Experimentally, NiNbAs2 (Pnma) has a volume of 15.42 Å³/atom (diffraction). At the r2SCAN level, NiNbAs2 in Pnma, #62 (spin-restricted) shows a V/N of 15 Å³ per atom. According to r2SCAN, MnFe2AlO4(OH)4 in P21 has a V/N of 8 Å³ per atom. According to r2SCAN, MgPd3O4 in P-43n has a V/N of 11 Å³ per atom. At the r2SCAN+rVV10 level, ZrBrCl in P21/m, #11 shows a V/N of 24 Å³ per atom. According to r2SCAN+rVV10, SnTl4Se3 in I4/mcm, #140 has a V/N of 28 Å³ per atom. At the r2SCAN level, Bi2Zn2Ba in Pnma, #62 shows a V/N of 30 Å³ per atom. At the PBE level, Co2MnTaAs2 in Pmn21, #31 shows a V/N of 14 Å³ per atom. According to r2SCAN, Al2Rh5TiSc2 in R-3m, #166 has a V/N of 15 Å³ per atom. At the r2SCAN level, ZnRaSbAs in P4/nmm, #129 shows a V/N of 29 Å³ per atom. At the r2SCAN level, CoNi3N in Pm-3m shows a V/N of 10 Å³ per atom. At the r2SCAN level, Sn5NbTh2Ca in Cmcm, #63 shows a V/N of 27 Å³ per atom. In experiments on Na3Fe5O9 (C2/c), the volume is 12.59 Å³/atom (diffraction). According to r2SCAN+U, Na3Fe5O9 in P21 has a V/N of 14 Å³ per atom. At the r2SCAN+rVV10 level, CuLuYb2Se4 in Cmc21, #36 shows a V/N of 23 Å³ per atom. At the r2SCAN level, GaNb5Sb2 in I4/mcm, #140 shows a V/N of 18 Å³ per atom. At the PBE level, cesium platinide (Cs2Pt) in P42/mnm, #136 shows a V/N of 55 Å³ per atom. According to r2SCAN+rVV10, AuLuSe2 in C2/m, #12 has a V/N of 28 Å³ per atom.